First-principles data

Cd<sub>5</sub>MgS<sub>2</sub>Te<sub>4</sub> [P3m1] by PBEsol → lattice constant a 4.429 Å, lattice parameter c 21.66 Å, crystallographic density D<sub>x</sub> 5.237 g/cc, avg. NN distance r<sub>NN</sub> 2.649 Å
tungsten aluminum oxide WAlO<sub>4</sub> [Immm], at 20 GPa by r2SCAN (remark: doubtful: the cells may differ in a second way, such as a distortion that only some of them made, so their differences needn't come from the stated change) → lattice constant a 6.241 Å, lattice parameter b 6.197 Å, lattice parameter c 11.70 Å, crystallographic density D<sub>x</sub> 8.066 g/cc, avg. NN distance r<sub>NN</sub> 1.872 Å, shortest W nearest-neighbour distance 1.882 Å [experiment: WAlO4 (C2/m) at ambient pressure: density 7.69 g/cm³ (single crystal)]
TeO<sub>2</sub> [Ima2] by HSE06 → lattice constant a 6.874 Å, lattice parameter b 13.16 Å, lattice parameter c 4.547 Å, crystallographic density D<sub>x</sub> 5.153 g/cc, avg. NN distance r<sub>NN</sub> 1.868 Å [experiment: TeO2 (α (paratellurite), P41212): density 6 g/cm³ (single crystal)]
Ti-Pd compound TiPd<sub>3</sub> [Pmmn] by r2SCAN → lattice constant a 4.434 Å, lattice parameter b 5.534 Å, lattice parameter c 4.854 Å, crystallographic density D<sub>x</sub> 10.24 g/cc, avg. NN distance r<sub>NN</sub> 2.728 Å, shortest Pd nearest-neighbour distance 2.724 Å
NaKPH [P3m1], -1.5% uniaxial strain along [11-20] by HSE06 → lattice constant a 4.979 Å, lattice parameter c 4.342 Å, crystallographic density D<sub>x</sub> 1.694 g/cc, avg. NN distance r<sub>NN</sub> 2.169 Å, shortest Na nearest-neighbour distance 2.853 Å, longest center-to-vertex distance in the Na coordination polyhedron 2.874 Å
Rb2MoOCl5 [No. 107], -1% biaxial strain parallel to (110) by r2SCAN → lattice constant a 7.085 Å, lattice parameter c 9.688 Å, crystallographic density D<sub>x</sub> 3.143 g/cc, avg. NN distance r<sub>NN</sub> 2.495 Å, shortest Rb nearest-neighbour distance 3.463 Å, longest center-to-vertex distance in the Rb coordination polyhedron 3.583 Å
Pd-Sn compound Pd<sub>2</sub>Sn<sub>3</sub> [P6<sub>3</sub>/mmc] by r2SCAN → lattice constant a 4.351 Å, lattice parameter c 13.13 Å, crystallographic density D<sub>x</sub> 8.781 g/cc, avg. NN distance r<sub>NN</sub> 2.732 Å
alpha-Li<sub>3</sub>N, +2.4% biaxial strain in the (0001) plane by PBEsol → lattice constant a 3.696 Å, lattice parameter c 3.840 Å, crystallographic density D<sub>x</sub> 1.273 g/cc, avg. NN distance r<sub>NN</sub> 2.027 Å, shortest N nearest-neighbour distance 1.920 Å, longest center-to-vertex distance in the N coordination polyhedron 2.134 Å [experiment: unstrained Li3N (P6/mmm): a = 3.66, c = 3.89 Å; unstrained Li3N (hexagonal, P6/mmm): density 1.27 g/cm³ (298 K)]
strontium indium oxide Sr<sub>7</sub>In<sub>3</sub>O<sub>2</sub> [Cmmm], +2% uniaxial strain along [100] by r2SCAN → lattice constant a 5.232 Å, lattice parameter b 25.34 Å, lattice parameter c 5.237 Å, crystallographic density D<sub>x</sub> 4.735 g/cc, avg. NN distance r<sub>NN</sub> 2.794 Å, shortest In nearest-neighbour distance 3.399 Å
In2GaPSb2 [I-4m2] by r2SCAN → lattice constant a 4.378 Å, lattice parameter c 18.65 Å, crystallographic density D<sub>x</sub> 5.332 g/cc, avg. NN distance r<sub>NN</sub> 2.632 Å
La2Ni3 [Cmce], +2% uniaxial strain along [001] by r2SCAN → lattice constant a 4.954 Å, lattice parameter b 9.434 Å, lattice parameter c 8.120 Å, crystallographic density D<sub>x</sub> 7.945 g/cc, avg. NN distance r<sub>NN</sub> 2.648 Å, shortest Ni nearest-neighbour distance 2.477 Å [experiment: La2Ni3 (Cmce): a = 5.114, b = 9.732, c = 7.907 Å (diffraction, on the paper's own axes)]
In3NAs2 [P3m1] by r2SCAN → lattice constant a 4.053 Å, lattice parameter c 20.15 Å, crystallographic density D<sub>x</sub> 5.888 g/cc, avg. NN distance r<sub>NN</sub> 2.406 Å, shortest In nearest-neighbour distance 2.161 Å, longest center-to-vertex distance in the In coordination polyhedron 2.648 Å